{"compound": "InAl5PAs5", "space_group": "Pmm2", "method": "r²SCAN", "G_VRH [GPa]": 43.03, "Young's modulus (Voigt–Reuss–Hill average) [GPa]": 108.4, "Hill-averaged Poisson ratio": 0.260, "Vickers hardness (empirical model) [GPa]": 6.498, "longitudinal sound speed in the polycrystalline material [km s⁻¹]": 5.838}
{"compound": "LaAu2Li2", "space_group": "No. 139", "system": "+0.8% biaxial strain in the (001) plane", "method": "r²SCAN", "average DOS within approximately ±0.2 eV of the Fermi level [states/eV per atom]": 0.453, "E(ε) − E(0) [meV per atom]": 0.729, "half-trace of the in-plane stress tensor (compression negative) [GPa]": 0.738}
{"compound": "MgZr8", "space_group": "No. 191", "method": "r²SCAN", "ΔE_f [eV per atom]": 0.0}
{"compound": "C18H14N2O2S2", "space_group": "No. 14", "measured": "optical gap 2.46 eV (diffuse reflectance)", "method": "HSE06+D3(BJ)", "theoretical band-gap energy [eV]": 2.7}